Simulation summary

HgIn (R-3m), +2.4% biaxial strain in the (0001) plane, other dimensions held; GGA-PBEsol; calculated band gap E$_g$: 0.0 eV [measured: unstrained HgIn (R-3m): band gap 0 eV (a metal, no gap)]
Ga$_2$TeSe, two-dimensional structure, uniaxially strained by +2% along a shortest lattice vector; vdW-DF-cx (remark: doubtful); VBM depth below vacuum: 5.5 eV
C15b MgCu$_4$Sn, [110] axis strained uniaxially by -2%; GGA-PBEsol; electronic density of states near the Fermi level (within about 0.2 eV): 0.152 states/eV per atom; ΔE vs. the undeformed cell: 3.269 meV atom⁻¹; σ$_{uniaxial}$ (tensile > 0): -3.624 GPa
W3Re (Immm); r2SCAN meta-GGA; longest W–neighbour distance in the first coordination sphere: 2.747 Å
BaAl2HfO6 (I-42m); GGA-PBEsol; effective mass of electrons: 1.80 m_0
t-zirconium(IV) oxide, [001] axis strained uniaxially by +2.4%; rigid-ion Morse (force field) (remark: doubtful: this method may have relaxed the cell to another structure than the given one); wavenumber of the lowest-lying optical phonon at the Brillouin zone centre (negative if imaginary): 410.9 1/cm
Ti$_2$PtNiSi$_2$ (Pmn2$_1$), +1.5% biaxial strain parallel to (010), zero out-of-plane strain; BLYP; electronic density of states near the Fermi level (within about 0.4 eV): 0.606 states/eV per atom; ΔE vs. the undeformed cell: 7.704 meV atom⁻¹; half-trace of the in-plane stress tensor (compression negative): 5.274 GPa
Pb3ZrTi2O9 (Pmm2); optB88-vdW; calculated minimum direct band gap: 2.340 eV
Na3As-type trisodium antimonide, (0001) biaxial strain, ε = +1.5%; WC; reciprocal of the direction-averaged inverse hole effective mass: 0.176 m_0; ΔE vs. the undeformed cell: 2.239 meV atom⁻¹; half-trace of the in-plane stress tensor (compression negative): 0.778 GPa
WMoS$_4$ (Pmma); r²SCAN+rVV10; effective mass of electrons: 0.61 m_0
InSi$_2$TaO$_8$ (I-4m2); SevenNet-0 (machine-learned potential); bulk modulus B$_0$: 215 GPa
CrBiO$_4$ (Cmcm); GGA-PBEsol; electronic density of states near the Fermi level (within about 0.4 eV): 0.328 states/eV per atom; spin polarization near the Fermi level: 93.52 %; highest spin magnetic moment among all atomic sites: 1.215 Bohr magnetons
Mn$_2$Ge$_2$Se$_3$Te (Pm), [100] axis strained uniaxially by -0.8%; rev-vdW-DF2; calculated band gap E$_g$: 0.0 eV
Zn$_3$In$_2$S$_6$ (P3m1), [1-100] axis strained uniaxially by +1.5%; HSE06 hybrid DFT; calculated band gap E$_g$: 0.8 eV [measured: unstrained Zn3In2S6 (P3m1): band gap 2.74 eV (powder, diffuse reflectance)]
Ag2Cd (I4/mmm), +0.75% biaxial strain in the (001) plane; GGA-PBEsol; electronic density of states near the Fermi level (within about 0.2 eV): 0.286 states/eV per atom; ΔE vs. the undeformed cell: 0.628 meV atom⁻¹; half-trace of the in-plane stress tensor (compression negative): 0.734 GPa
GaAlN$_2$ (P3m1), in the InAlN$_2$ lattice; WC; calculated band gap E$_g$: 1.4 eV